Computed values

At the PET-OMAD-S (machine-learned potential) level, LaCN2Br in P21/m shows a mean atomic volume of 16.8 Å^3/atom.

At the GGA-PBEsol level, SiC in Imm2 (at 5 GPa) shows a mean atomic volume of 10.6 Å^3/atom. Measurements on SiC (R3m) at ambient pressure find a volume of 10.36 Å³/atom (diffraction).